Simulation summary

Calculations on RbCd2BO3Cl2 [R32, no. 155] with HSE06 yield a calculated VBM–CBM gap of 4.1 eV.
With HSE12, we obtain for Ti10CdIn [C2/m, no. 12] (uniaxially strained by -2% along [100]) a calculated VBM–CBM gap of 0.0 eV.
Calculations on Hf2RhAu3 [P4mm, no. 99] with r2SCAN yield a calculated VBM–CBM gap of 0.0 eV.
With rVV10+SOC, we obtain for AgBrCl [P2/m, no. 10] a calculated VBM–CBM gap of 0.0 eV.
With PBEsol, we obtain for NbW5Mo2 [I4/mmm] a calculated VBM–CBM gap of 0.0 eV.
With HISS, we obtain for MgI2 [I-42d, no. 122] a calculated VBM–CBM gap of 5.1 eV.
Calculations on NaBa2AgBr6 [R3, no. 146] (at 2 gigapascals) with DD-r2SCANH yield a calculated VBM–CBM gap of 5.5 eV.
Calculations on CdZr2Al [P4/mmm] with HSE12s yield a calculated VBM–CBM gap of 0.0 eV.
With HSE06, we obtain for TaV3Si2C2 [P3m1] a calculated VBM–CBM gap of 0.0 eV.
Calculations on Ti2PtAl3 [Cmmm] with HSE06 yield a calculated VBM–CBM gap of 0.0 eV.
Calculations on AlInN2 [Pmc21, no. 26] with DSH yield a calculated VBM–CBM gap of 2.8 eV. Measurements on Al0.5In0.5N (alloy, wurtzite, P63mc) find an optical gap of 2.56 eV (film, sputtered on sapphire, degenerate n-type 10^20-10^21 cm-3, Burstein-Moss shifted).
Calculations on Ga2Al2N3P [Pmm2, no. 25] with HSE06 yield a calculated VBM–CBM gap of 0.5 eV.
With HISS, we obtain for NiAs-type TiSe [P63/mmc, no. 194] a calculated VBM–CBM gap of 0.0 eV.
Calculations on SrNi2Cu3 [P6/mmm] (on the lattice of SrNi2Zn3) with MS0 yield a calculated VBM–CBM gap of 0.0 eV.
With PBEsol, we obtain for Cd4Hg2STe5 [P3m1, no. 156] (biaxially strained by -1% in the (0001) plane) a calculated VBM–CBM gap of 0.0 eV.
With PBEsol, we obtain for CsBa2TlI6 [R3, no. 146] a calculated VBM–CBM gap of 3.9 eV.
With HSE06, we obtain for Ag2ZnSiSTe3 [Cm] (on the lattice of Ag2CdSiSTe3) a calculated VBM–CBM gap of 0.9 eV.
Calculations on Au4AgIn [C2/m, no. 12] (uniaxially strained by -1.6% along [001]) with vdW-DF3-opt1 yield a calculated VBM–CBM gap of 0.0 eV.
With r2SCAN, we obtain for AlBN2 [Pmc21, no. 26] (biaxially strained by -1.2% in the (100) plane) a calculated VBM–CBM gap of 5.0 eV.
With rVV10, we obtain for NbMoSe2Te2 [P3m1, no. 156] a calculated VBM–CBM gap of 0.0 eV.
With M11, we obtain for Cs3At2IBr3Cl3 [Cm, no. 8] (fixed Fr3At2IBr3Cl3 cell) a calculated VBM–CBM gap of 7.7 eV.
With HISS, we obtain for Li2RaSiSe4 [I-42m, no. 121] a calculated VBM–CBM gap of 3.3 eV.
With r2SCAN+D3(BJ)+SOC, we obtain for stannite Cu2CdSnSe4 [I-42m, no. 121] (uniaxially strained by +4.5% along [001]) a calculated VBM–CBM gap of 0.0 eV. As measured, unstrained Cu2CdSnSe4 (tetragonal, I-42m) has a band gap of 0.96 eV.
With r2SCAN, we obtain for AlAs a calculated VBM–CBM gap of 1.8 eV. In experiments on AlAs (F-43m), the band gap is 2.16 eV.